DFT results

Ti7WSn2C4P2 (No. 156), middle pair by HISS -> D(E) averaged from about 0.4 eV below to about 0.4 eV above E_F 0.307 states/eV per atom
RuRh2Co2 (No. 156), Au dopant on a Co site (next to 9 Co and 3 Rh), 8.33% Au by AM05 -> D(E) averaged from about 0.4 eV below to about 0.4 eV above E_F 1.268 states/eV per atom, spin polarisation near the Fermi level -9.77 %, net magnetic moment of the simulation cell (spin only) 18.07 μ_B, maximum local spin moment 1.754 μ_B
In3Ga4P7 (No. 160), neutral antisite Ga on the P sublattice (site 7 of 7), 42-atom cell by r2SCAN meta-GGA -> calculated energy of the lowest unoccupied state relative to the highest occupied state 0.000 eV
clinopyroxene MgGeO3 (C2/c), Mo substituting for Mg (site 2 of 2), 25% Mo by r²SCANh (remark: doubtful: the moment doesn't fit the electron count, so bands are partly filled on this k-mesh) -> calculated largest energy gap near the Fermi level 1.657 eV, calculated energy of the lowest unoccupied state relative to the highest occupied state 0.000 eV, net magnetic moment of the simulation cell (spin only) 3.167 μ_B, maximum local spin moment 1.990 μ_B [observed: undoped MgGeO3 (Pbca): optical gap = 5.68 eV (polycrystal, 295 K, diffuse reflectance)]
HfCu4Al (No. 216), neutral antisite Cu on the Hf sublattice, 48-atom cell, from the pure elements by DFT (PBEsol) (remark: doubtful) -> E_f 0.40 eV
AlSb (F-43m), Pt substituting for Al, 1 in 27 by DFT (PBEsol) (remark: doubtful) -> substitution energy E_sub 1.03 eV
Cs2LiFeCl6 (No. 225), (110)-oriented surface, 14.1 Å film by HSE06 hybrid DFT (remark: not the ground state) -> average nearest-neighbour interatomic distance 2.585 Å, distance between the top and bottom atomic planes of the slab 14.27 Å, minimum atomic pair distance r_min 2.255 Å
ScCoCuSn (No. 216), Fe dopant on a Cu site, 1 in 8 by DFT (PBEsol) -> substitution energy E_sub -0.10 eV
PbSn4SeTe4 (No. 139), (100)-oriented surface, 8.8 Å film by r2SCAN meta-GGA -> surface formation energy 0.22 J/m2
CaPd2Au4 (I4/mmm), Cd substituting for Au, 1 in 16 by r2SCAN meta-GGA -> substitution energy E_sub -0.25 eV
V12Al3Ge (Pmmm), neutral V-on-Al antisite (site 2 of 2), 32-atom cell, from the pure elements by PET-OMAD-S (machine-learned potential) -> E_f 0.43 eV
MoPd12 (No. 204), (001)-oriented surface, 11.0 Å film by r²SCAN+SOC (remark: doubtful: it includes the strain energy of another functional's geometry) -> surface formation energy 1.82 J/m2
Tl2HgGeBr6 (R3), Pb substituting for Tl (site 1 of 2), 1 in 6 by r2SCAN meta-GGA (remark: doubtful) -> net magnetic moment of the simulation cell (spin only) 0.125 μ_B, maximum local spin moment 0.045 μ_B
U2N2Te (No. 139) by r2SCAN meta-GGA -> average volume per atom 19.5 Å^3/atom [observed: volume = 19.80 Å³/atom (diffraction)]
vacancy-ordered double perovskite Cs2PtI6, neutral I vacancy, 36-atom cell by r2SCAN meta-GGA -> net magnetic moment of the simulation cell (spin only) 0.999 μ_B, maximum local spin moment 0.402 μ_B
Co4Pt5Zn (No. 123), Fe dopant on a Pt site (site 1 of 3), 20% Fe by DFT (PBEsol) -> D(E) averaged from about 0.4 eV below to about 0.4 eV above E_F 0.944 states/eV per atom, spin polarisation near the Fermi level -51.48 %, net magnetic moment of the simulation cell (spin only) 11.14 μ_B, maximum local spin moment 2.701 μ_B
Sc2InN3 (Pmmn) by BEEF-vdW (remark: doubtful: it includes the strain energy of another functional's geometry) -> enthalpy of formation -1.11 eV per atom
V2CGe (No. 160) by r2SCAN meta-GGA -> enthalpy of formation -0.53 eV per atom
SrHfPt (No. 129), (100)-oriented surface, 9.3 Å film by MS0 (remark: doubtful: it includes the strain energy of another functional's geometry) -> surface formation energy 1.18 J/m2
InGa5N5As (No. 8), neutral N vacancy (site 1 of 5), 36-atom cell, from the pure elements by HSE06 hybrid DFT (remark: doubtful: it includes the strain energy of another functional's geometry) -> E_f 1.84 eV
Ti2GeN (No. 166) by r²SCAN+SOC -> D(E) averaged from about 0.2 eV below to about 0.2 eV above E_F 0.614 states/eV per atom, average Fermi velocity 4.140 10⁵ m/s
Sc6Ge2PTe3 (C2/m), (010) surface, 5.9 Å film by HSE06 hybrid DFT (remark: doubtful: it includes the strain energy of another functional's geometry) -> surface formation energy 1.32 J/m2
RuAlGa (No. 43) by HSE03 (remark: doubtful: it includes the strain energy of another functional's geometry) -> enthalpy of mixing ΔH_mix from the Fddd end members RuAl2 and RuGa2 -17.82 meV/atom
Ba2SrIn2As4 (No. 12), (010)-oriented surface, 4.3 Å film by HSE06 hybrid DFT -> calculated min. direct gap 0.443 eV
Zr2Fe8SiGe3 (No. 38) by HSE06 hybrid DFT (remark: doubtful) -> enthalpy of mixing ΔH_mix from the P42/mnm end members ZrFe4Si2 and ZrFe4Ge2 0.297 meV/atom
Hf4TaN4 (No. 87) by MACE-MPA-0 (machine-learned potential) -> c44 106.8 GPa, polycrystalline Poisson's ratio ν (Hill average) 0.304, v_L (polycrystal) 5.291 km s⁻¹, polycrystalline transverse sound velocity 2.809 km s⁻¹, elastic Debye temperature θ_D 401.1 K
Ge2BiGaTe5 (No. 160), neutral Ge vacancy (site 2 of 2), 36-atom cell, from the pure elements by DFT-LDA (remark: doubtful: it includes the strain energy of another functional's geometry) -> E_f 0.86 eV
Sn4PSe3 (No. 139) by r2SCAN meta-GGA -> average volume per atom 25.7 Å^3/atom
Na5HCl4 (No. 166), (11-20)-oriented surface, 3.9 Å film by HSE06 hybrid DFT -> calculated band gap 4.33 eV
GaCl (C2/m), neutral Cl vacancy, 32-atom cell by rVV10 -> mean outward NN displacement Δr around the defect 0.566 Å, largest displacement of a host atom 1.548 Å
LaScP2 (No. 166), (10-10)-oriented surface, 11.5 Å film by r2SCAN meta-GGA (remark: doubtful: it includes the strain energy of another functional's geometry) -> surface formation energy 1.68 J/m2
In2HfSe3 (No. 11), neutral Hf self-interstitial, 48-atom cell by HSE06 hybrid DFT (remark: doubtful: the k-mesh, or the interpolation on it, may be too coarse) -> net magnetic moment of the simulation cell (spin only) 2 μ_B, maximum local spin moment 0.321 μ_B